DFT results

Crystal & Symmetry & Case & experimental value & Method & Remark & V/N [Å3/atom] \\
\hline
ErAgTe2 & P-421m & at 1 GPa & - & GGA-PBEsol & - & 27 \\
InAl4As4Sb & R3m & - & - & GFN1-xTB (tight binding) & - & 23 \\
Fe$_{4}$Co$_{2}$PdNi & P4mm, tetragonal & -2% axial strain in the [110] direction & - & MACE-MPA-0 (machine-learned potential) & - & 12 \\
AuVF$_{6}$ & R$\bar{3}$, rhombohedral & - & - & WC & - & 14 \\
ReSTe & F$\bar{4}$3m, cubic & (111) biaxial strain, ε = +1% & unstrained ReSTe (F-43m): volume = 21.19 Å³/atom (diffraction) & GGA-PBEsol & - & 21 \\
Nb5Ir & Cmmm & at 4 GPa & - & MS-B86bl & - & 17 \\
ZrTaNi2Si4 & P4mm & - & - & r²SCAN & - & 14 \\
PdAuSn & R3m, rhombohedral & - & - & PET-OMat-S (machine-learned potential) & - & 21 \\
C$_{4}$H$_{16}$Cl$_{4}$FeN$_{2}$ & P2$_{1}$/c, monoclinic & pressure: 0.5 GPa & C4H16Cl4FeN2 (P21/c) at ambient pressure: volume = 11.92 Å³/atom (173 K, diffraction) & r²SCAN+rVV10 & - & 11 \\
MgPb$_{3}$Sn$_{2}$Se$_{6}$ & P3m1, trigonal & - & - & PET-OMat-S (machine-learned potential) & - & 28 \\
Hf4CoNi3Ge4 & I-42m & +1% biaxial strain in the (001) plane & - & r²SCAN & - & 15 \\
Pd3NiCu2 & P4/mmm & - & - & r²SCAN & - & 13 \\
PtSbSe & P2$_{1}$3, cubic & - & - & DFT-LDA & - & 21 \\
ScGa2Al2 & I4/mmm & - & - & r²SCAN & doubtful: two programs disagree under PBEsol & 18 \\
C$_{19}$H$_{15}$NO$_{6}$S$_{4}$ & P$\bar{1}$, triclinic & pressure: 0.5 GPa & C19H15NO6S4 (P-1) at ambient pressure: volume = 11.40 Å³/atom (300 K, diffraction) & optB86b-vdW & - & 10 \\
HfNi$_{7}$ & P$\bar{6}$m2, hexagonal & - & - & PET-OMat-S (machine-learned potential) & - & 12 \\
K3VTe4 & I-43m & - & - & HSE03 & - & 39 \\
carbon disulphide & Pbcn, orthorhombic & - & - & r²SCAN+D3(BJ) & - & 26 \\
K2MnGeF6 & R-3 & -1% biaxial strain in the (0001) plane & - & r²SCAN & - & 15 \\
TeAsCl & P3m1, trigonal & - & - & DFT-LDA & - & 25 \\
Ca$_{4}$Ag$_{3}$Ge & R$\bar{3}$m, rhombohedral & pressure: 1.5 GPa & - & PET-MAD-S 1.6 (machine-learned potential) & - & 24 \\
NbSi5CGe5 & P3m1 & - & - & GFN1-xTB (tight binding) & doubtful: it relaxed to a cell whose proportions differ from the given one's by over 8% & 20 \\
tin(II) selenide & P4/nmm, tetragonal & - & SnSe (Fm-3m): volume = 27.27 Å³/atom (diffraction) & r²SCAN+rVV10 & - & 28 \\
Fr$_{2}$PtH$_{4}$ & I4/mmm, tetragonal & - & - & M06-SX & - & 26 \\